When elemental nitrogen (N) (Immm, no. 71) (at a pressure of 1.5 GPa) is calculated with r2SCAN, the computed band gap is 7.50 eV. Experiment gives N2 (Pa-3) an optical gap of 8.5 eV (film, 6 K, VUV absorption).